Calculated properties

NbSiC2 [P63mc, #186]
functional: revPBE
density of electronic states g(E) within roughly 0.4 eV on either side of the Fermi level: 0.409 states/eV per atom

ordered In0.2Al0.8Sb [Cm, #8], S(Sb) defect (site 5 of 5), 1 in every 15 substituted
functional: DFT-PBE
calculated energy of the lowest unoccupied state relative to the highest occupied state: 0.000 eV

ordered W0.5Mo0.5S2 [Cm, #8], atomically thin sheet, thickness 1 layer
functional: HSE06@PBE
calculated band gap: 2.29 eV
expt.: W0.5Mo0.5S2 (alloy, P63/mmc): optical gap 1.87 eV (1 layer, reflectance contrast at room temperature)

Fe3Al, (110) film, about 8 Å thick
functional: DFT-r2SCAN
net spin moment: 1.95 μB per atom

ordered Hf2TiSi0.5Ge0.5O8 [Pmmm, #47]
functional: DFT-PBE
CBM effective mass: 1.13 m_e

hafnon (hafnium(IV) silicate)
functional: DFT-r2SCAN
atomic volume: 10.8 Å³ per atom
expt.: volume 10.73 Å³/atom (diffraction)

(100) BaMnGe surface [P4/nmm, #129], slab thickness = 3.9 Å
functional: DFT (LDA)
remark: doubtful: this method may have relaxed the cell to another structure than the given one
workfunction: 3.74 eV

pyrite-type palladium diarsenide
functional: PET-MAD-S 1.6 (machine-learned potential)
formation energy from the elements: -0.34 eV per atom

(100) CrB-type calcium monosilicide surface [Cmcm, #63], slab thickness = 6.7 Å
functional: DFT-r2SCAN
remark: doubtful: it includes the strain energy of another functional's geometry
surface energy: 1.16 J m-2

(010) orthorhombic molybdenum nickel boride surface, slab thickness = 9.0 Å
functional: DFT-r2SCAN
workfunction: 5.15 eV

(11-20) PbSi2Ge3 surface [P3m1, #156], slab thickness = 8.3 Å
functional: DFT-PBE
EA: 4.55 eV

ordered LiZnAs0.75P0.25 [P-43m, #215]
functional: RPBE
calculated maximum bandgap in the neighbourhood of the Fermi energy: 0.862 eV
calculated energy of the lowest unoccupied state relative to the highest occupied state: 0.862 eV

PtSSe [P3m1, #156], N(S) defect (site 4 of 4), 8.33% N doping
functional: DFT-PBE
density of electronic states g(E) within roughly 0.4 eV on either side of the Fermi level: 0.184 states/eV per atom

YScN2 [P4/mmm]
functional: DFT-PBE
remark: doubtful: it includes the strain energy of another functional's geometry
formation energy from the elements: -1.73 eV per atom

(11-20) PdAu surface [R-3m, #166], slab thickness = 7.1 Å
functional: DFT-r2SCAN
workfunction: 4.87 eV

In6PAs5 [Pm]
functional: SCAN
remark: doubtful: it includes the strain energy of another functional's geometry
formation energy from the elements: -0.33 eV per atom

(001) orthorhombic barium diiodide surface, slab thickness = 10.8 Å
functional: HSE06@PBE
calculated smallest valence-to-conduction band gap at the same k-point: 5.070 eV

CsCl (caesium chloride) [Cmmm, #65], (110) biaxial strain, ε_∥ = -3%
functional: DFT (LDA)
cell parameter a: 5.453 Å
lattice parameter b: 5.741 Å
c-axis length: 3.856 Å

TaVN2 [P31m]
functional: PET-OMAD-S (machine-learned potential)
atomic volume: 10.2 Å³ per atom

Au (gold), (110) surface plane, slab thickness = 13.0 Å
functional: DFT-PBE
workfunction: 4.94 eV
expt.: work function 5.2 eV (fcc, single crystal, (110) face)

GaP (gallium monophosphide), O(i)⁰ defect, Ga-rich limit, 32-atom supercell
functional: DFT-PBEsol
defect formation energy: -1.24 eV

ordered Mg0.5Zn0.5Al2O4 [F-43m, #216], V(Al)⁰ defect, 28-atom supercell, elemental reference states
functional: PBE+D3(BJ)
remark: doubtful: it includes the strain energy of another functional's geometry
defect formation energy: 11.96 eV

NbWS2Se2 [P-6m2, #187]
functional: PBE+D3(BJ)
remark: doubtful
density of electronic states g(E) within roughly 0.4 eV on either side of the Fermi level: 0.417 states/eV per atom

ordered Al0.25In0.25Ga0.5Sb0.75As0.25 [Pm, #6]
functional: DFT-PBEsol
atomic volume: 28.6 Å³ per atom

NbV3O10 [Pm, #6]
functional: DFT-PBEsol
remark: doubtful: it relaxed to a cell whose proportions differ from the given one's by over 8%
calculated band gap: 1.24 eV

ordered Sn0.5Ge0.5Bi2Te4 [C2/m, #12]
functional: rev-vdW-DF2
atomic volume: 33.2 Å³ per atom

Fe2TeSO8F2 [C2, #5]
functional: DFT-PBEsol
remark: not the ground state
bulk modulus B: 43 GPa

Ta2O5 (ditantalum pentoxide) [Pmmn, #59], N(O) defect (site 2 of 3), 5% N doping
functional: r2SCANh
calculated energy of the lowest unoccupied state relative to the highest occupied state: 0.879 eV
cell spin magnetic moment: 1 μB
maximum site-projected spin moment: 0.563 μB

PtSeTe [P3m1], Bi substituting for Te, 1 in 9
functional: DFT-PBEsol
density of electronic states g(E) within roughly 0.4 eV on either side of the Fermi level: 0.311 states/eV per atom

β-Si3N4 [P63/m]
functional: DFT-r2SCAN
remark: doubtful: it includes the strain energy of another functional's geometry
formation energy from the elements: -1.32 eV per atom
expt.: formation enthalpy -828 kJ/mol (powder, 298.15 K, fluorine combustion calorimetry)

ZrTiInC [P-6m2, #187], Ti-site vanadium, 25% V doping
functional: DFT-PBE
density of electronic states g(E) within roughly 0.4 eV on either side of the Fermi level: 0.416 states/eV per atom

PtTe2 (platinum ditelluride), P(Te) defect in a sheet, 12.5% P doping
functional: PW91
remark: doubtful
workfunction: 4.56 eV